PBEsol gives AgLaSb2 (P4/nmm) (-2.4% equibiaxial strain in (100)) a volume of 24.8 Å³/atom.
PBEsol predicts that Ag2Au2PdSb (P-4m2) has a density of states within about 0.2 eV of the Fermi level of 0.413 states/eV per atom.
PBE gives a sheet of NbMo2S3Se3 (+2% biaxial strain in its plane) a density of states within about 0.2 eV of the Fermi level of 0.334 states/eV per atom, an energy relative to the unstrained cell of 9.473 meV/atom and a mean in-plane stress, positive in tension of 2.490 N/m.
Experiment gives W2B (I4/mcm) a volume of 12.26 Å³/atom (diffraction). r2SCAN gives ditungsten boride (I4/mcm) a volume of 12.3 Å³/atom.
r2SCAN gives MnNaK3Cl6 (R-3c) (NM calculation) (remark: doubtful: it includes the strain energy of another functional's geometry) an energy relative to the ferromagnetic start of 3669 meV per Mn atom.
PBEsol predicts that a sheet of HfO2 has an ionization potential of 8.11 eV.
r2SCAN gives Zn2Fe2Nb2O9 (Cc) a largest spin moment on one atom of 3.660 μB.
vdW-DF-C09 gives Hf3N2 (R3m) a volume of 13.7 Å³/atom.